Benchmark for CeCuAl (P-62m)

Lattice constant c
- calculated, PBEsol: 4.218 Å
- experiment: 4.198 Å

Lattice constant a
- calculated, PBEsol: 6.833 Å
- experiment: 7.176 Å